First-principles data

## Ba2BrGaO3 (space group P4/nmm, #129), at 3 GPa
PET-OMAD-S (machine-learned potential) results
volume: 17 Å³/atom

## potassium cadmium bismuth bromide (KCdBiBr6) (space group P312, #149)
GGA-PBEsol results
volume: 36 Å³/atom

## zircon-type AsO4Yb, -1.5% uniaxial strain along [001]
MACE-MPA-0 (machine-learned potential) results
volume: 14 Å³/atom
measured: unstrained AsO4Yb (I41/amd): volume 12.64 Å³/atom (293 K, diffraction)

## hafnium titanium cobalt germanide (HfTiCo2Ge4) (space group P4mm, #99)
HSE results
volume: 15 Å³/atom

## CoPtPd2 (space group Pmmm)
MACE-MPA-0 (machine-learned potential) results
volume: 15 Å³/atom

## AsIn7P2Sb4 (space group R3m, #160)
PET-OMAD-S (machine-learned potential) results
volume: 31 Å³/atom

## zirconium niobium germanide (Zr2Nb2Ge3) (space group C2/m, #12), +1.5% biaxial strain in the (001) plane
SevenNet-0 (machine-learned potential) results
volume: 19 Å³/atom

## platinum nickel germanide (Pt7NiGe4) (space group C2/m, #12)
SevenNet-l3i5 (machine-learned potential) results
volume: 15 Å³/atom

## Au3Ga4Mg2Sr2Zn (space group Cm, #8)
GGA-PBEsol results
volume: 21 Å³/atom

## Co3Pd2Pt3 (space group P3m1)
MACE-MPA-0 (machine-learned potential) results
volume: 14 Å³/atom

## half-Heusler BiNiY, +1% biaxial strain in the (001) plane
PET-OMat-S+D3(BJ) (machine-learned potential) results
volume: 22 Å³/atom

## Ba-Li-In compound Ba2Li6In (space group P-3m1, #164), -1.5% uniaxial strain along [0001]
r²SCAN results
volume: 29 Å³/atom

## CdSr2RhO5 (space group Immm), -0.75% biaxial strain in the (001) plane
GGA-PBEsol results
volume: 14 Å³/atom

## cesium indium chromium chloride (Cs2InCrCl6) (space group Fm-3m, #225)
GGA-PBEsol results
remark: not the ground state
volume: 29 Å³/atom

## Mg-Tl compound Mg7Tl (space group P-6m2, #187)
GGA-PBEsol results
volume: 23 Å³/atom

## lead strontium calcium sulfide (Pb2SrCaS4) (space group P2/m, #10)
PET-MAD-S 1.6 (machine-learned potential) results
volume: 26 Å³/atom

## cobalt germanide (CoGe2) (space group Cmce, #64), +2% uniaxial strain along [100]
CHGNet 0.3.0 (machine-learned potential) results
volume: 15 Å³/atom

## PF3 (space group Ama2), at 4 GPa
MACE-MPA-0+D3(BJ) (machine-learned potential) results
remark: doubtful: it relaxed to a cell whose proportions differ from the given one's by over 8%
volume: 15 Å³/atom

## Ag2CuIn4 (space group C2/m)
r²SCAN results
volume: 21 Å³/atom

## GeS4Sc5Se (space group C2/m, #12), +1.2% biaxial strain in the (010) plane
MACE-MPA-0 (machine-learned potential) results
volume: 21 Å³/atom

## Ni2PtCu4Al3 (space group P3m1), at 4 GPa
SG4 results
volume: 13 Å³/atom

## Bi2O10Te3 (space group C2/c, #15)
MACE-MPA-0 (machine-learned potential) results
remark: doubtful: it relaxed to a cell whose proportions differ from the given one's by over 8%
volume: 18 Å³/atom

## Au-In-Sn compound Au6InSn (space group P-6m2, #187)
r²SCAN results
volume: 19 Å³/atom

## Zr3TiS (space group Pm-3m)
r²SCAN results
volume: 22 Å³/atom